Simulation summary

The (100) surface plane of monoclinic IrCoGe2 in #4 (slab thickness = 14.2 Å) was studied in PBE (remark: doubtful: it includes the strain energy of another functional's geometry), where its surface energy equals 1.3 J/m2.
The (11-20) surface of wurtzite CdO in P63mc (7.3 Å film) was studied in PBEsol, where its electron affinity equals 5.3 eV.
cubic MgZnAl4O8 in #216 was studied in rigid-ion Morse (force field), where its bulk modulus equals 219 GPa.
rhombohedral Li3Ga2 in #166 was studied in PBE, where its volume equals 15 Å³/atom. Experimentally, it has a volume of 15.30 Å³/atom (diffraction).
tetragonal GaAl4AsP4 in #82 was studied in PBE, where its hole mass (harmonic mean over directions) equals 0.305 m_e.
Within PBE, tetragonal LaYRh6B2 in #123 is found to have a shear modulus (Hill average) of 73.55 GPa, a Young's modulus (Hill average) of 193.4 GPa, an elastic constant C11 of 313.2 GPa, an elastic constant C12 of 104.0 GPa, an elastic constant C13 of 105.0 GPa and an elastic constant C33 of 310.3 GPa.
Within SevenNet-l3i5 (machine-learned potential), substitutional Co on the Fe site (next to 4 Fe, 2 Ni, 2 Pd and 4 Pt) in orthorhombic Fe3PtPdNi in #38 (1 out of 18) is found to have a substitution energy of 0.6 eV.
Within HSEsol, a neutral Bi vacancy (site 3 of 3) in Ca2Mg4AsBi3 in P3m1 (30-atom cell) (remark: doubtful) is found to have a theoretical widest gap near the Fermi level of 0.996 eV and a net spin moment of the cell of 1 μB.